Calculated properties

| Crystal | Space group | System | Theory | Remark | Result | experimental value |
|---|---|---|---|---|---|---|
| Cd2PtZn | P4/mmm | (001) biaxial strain, ε∥ = -3.6%, ε⊥ = 0 | PBEsol | - | near-Fermi-level density of states (DOS, window half-width ≈ 0.2 eV) 0.330 states/eV per atom; average Fermi velocity 9.744 10⁵ m/s; ⟨σ∥⟩ (tension positive) -10.04 GPa | - |
| Co | Fm-3m | - | r2SCAN | - | near-Fermi-level density of states (DOS, window half-width ≈ 0.2 eV) 0.690 states/eV per atom; average Fermi velocity 5.274 10⁵ m/s; spin polarization around the Fermi energy -64.30 %; largest on-site spin moment 1.935 μB | Co (cubic close-packed (fcc), nanocrystalline, Fm-3m): ordered moment 1.8 μB (film, 21.6 nm, for Co, 300 K, SQUID magnetometry) |
| AgBiSeTe | R3m | -1.2% biaxial strain in the (11-20) plane | PBEsol | - | volume per atom 31 Å³/atom | - |
| GaAlNP | Pmm2 | - | r2SCAN+D3(BJ) | - | calculated Eg 0.0 eV | - |
| In2GaAl2P5 | Cm | (001) biaxial strain, ε = -3% | mBJ | - | average electron effective mass 0.39 m_0 | - |
| NaBr | Fm-3m | cell parameters taken from AgBr | r2SCAN | - | direction-averaged hole mass mh (harmonic mean) 0.967 m_0; arithmetic mean of the Voigt and Reuss shear moduli 16.88 GPa; E_VRH 43.19 GPa; stiffness matrix element C11 71.79 GPa; stiffness matrix element C12 13.03 GPa | unstrained NaBr (Fm-3m): shear modulus 11.4 GPa, C11 48 GPa (4.2 K), C12 10.13 GPa (single crystal, 298 K); unstrained NaBr (NaCl structure, Fm-3m): Young's modulus 29.26 GPa (polycrystal, 298 K, Voigt-Reuss-Hill average of single-crystal constants, from single-crystal elastic constants) |
| CdHgZnTe3 | Imm2 | - | Stillinger-Weber (force field) | - | lowest q = 0 optical phonon frequency ν_opt (minus sign if imaginary) 48.48 1/cm | - |
| GaAl3Sb4 | Pmm2 | at 8 GPa | LDA | - | calculated Eg 0.0 eV | - |
| AlBN2 | Pmmn | - | SevenNet-0 (machine-learned potential) | doubtful: it includes the strain energy of another functional's geometry | heat of formation -0.9 eV/atom | - |
| TaCo4Ni3Si4 | Pm | - | PET-OMat-S (machine-learned potential) | - | bulk modulus K 190 GPa | - |
| NiPd | P-3m1 | ε_[11-20] = -1%, uniaxial | CHGNet 0.3.0 (machine-learned potential) | - | volume per atom 13 Å³/atom | - |
| Na2Au2PbGe | Cm | (001) biaxial strain, ε = +4.5% | r2SCAN | - | near-Fermi-level density of states (DOS, window half-width ≈ 0.2 eV) 0.268 states/eV per atom | - |
| SrGeP2 | P3m1 | - | PBEsol | - | heat of formation -0.1 eV/atom | - |
| Hf2Zr2Se5Te3 | Pm | - | PBE+D3(BJ) | - | length of lattice vector a 9.098 Å; lattice parameter b 3.768 Å; length of lattice vector c 9.105 Å; D_calc 7.012 g cm⁻³; average distance from each atom to its closest neighbor 2.717 Å; ∠(a, c) of the conventional cell 92.05 degrees | - |
| KFe4Sb12 | Im-3 | - | PBE | - | volume per atom 23 Å³/atom | - |
| Ba2CuWO6 | Fm-3m | - | PW91 | - | calculated Eg 0.0 eV | - |
| Pb2FeNbO6 | P4/mmm | (001) biaxial strain, ε = +2.4% | PBE | not the ground state | length of lattice vector a 4.083 Å; length of lattice vector c 7.990 Å; D_calc 8.215 g cm⁻³; average distance from each atom to its closest neighbor 2.146 Å; shortest bond length from Pb to its first coordination sphere 2.688 Å; longest center-to-vertex distance in the Pb coordination polyhedron 3.036 Å | unstrained PbNb0.5Fe0.5O3 (alloy, rhombohedral perovskite, R3m): density 8.47 g/cm³ (ceramic, 298 K, X-ray density, X-ray diffraction) |
| Mn2FeCo | Pmm2 | - | MACE-MPA-0 (machine-learned potential) | - | arithmetic mean of the Voigt and Reuss shear moduli 100.7 GPa; E_VRH 259.8 GPa; Poisson's ratio (Voigt–Reuss–Hill average) 0.289; polycrystalline P-wave velocity 6.211 km/s; transverse elastic wave velocity in the polycrystal 3.381 km/s; elastic Debye temperature θD 511.4 K | - |
| InAuS3 | Cc | (001) biaxial strain, ε = -0.75% | PBEsol | - | calculated Eg 1.2 eV | - |
| V3WS8 | Imm2 | - | PBE+D3(BJ) | - | volume per atom 17 Å³/atom | - |
| NaCl-type NaI | - | - | PBEsol | - | D_calc 3.813 g cm⁻³; average distance from each atom to its closest neighbor 3.196 Å; length of lattice vector a 6.392 Å; mean distance d_avg of the 6 nearest atoms from the I site 3.196 Å | density 3.7 g/cm³ (293 K), a = 6.47 Å |
| Lu4Co7Sn6 | Im-3m | - | PBE | - | heat of formation -0.3 eV/atom | - |
| PbCd2Se3 | Imm2 | - | HSE06 | - | calculated Eg 2.3 eV | - |
| rock-salt BaS | Fm-3m | at 3 GPa | HSE06 | - | calculated Eg 3.1 eV | BaS (Fm-3m) at ambient pressure: band gap 4.0 eV |
| H2SeO3 | P1 | - | rev-vdW-DF2 | doubtful | direction-averaged hole mass mh (harmonic mean) 2.927 m_0 | - |
| Bi4SSeTe4 | C2/m | - | PBE+D3(BJ) | - | volume per atom 31 Å³/atom | - |
| ScNbGa2Sb2 | Amm2 | +1.6% biaxial strain in the (001) plane | PET-MAD-S 1.6 (machine-learned potential) | - | E(ε) − E(0) 5.490 meV per atom; ⟨σ∥⟩ (tension positive) 2.686 GPa | - |
| MgW | Cmmm | (010) biaxial strain, ε = -2% | PET-OMat-S (machine-learned potential) | without LO-TO splitting | highest phonon wavenumber at q = 0 (without LO–TO splitting) 319 1/cm | - |
| SnO2 | Fd-3m | - | PBE | - | bulk modulus K 75 GPa | SnO2 (rutile, P42/mnm): bulk modulus 218 GPa (K' fixed at 7) |
| Mg3CdZn2O6 | Pm | - | SevenNet-0 (machine-learned potential) | - | lowest q = 0 optical phonon frequency ν_opt (minus sign if imaginary) 69.12 1/cm | - |
| ZrGe3O8 | Cmmm | - | MACE-MPA-0 (machine-learned potential) | - | bulk modulus K 184 GPa | - |
| In3PAs2 | I-4m2 | - | PBEsol | - | heat of formation -0.2 eV/atom | - |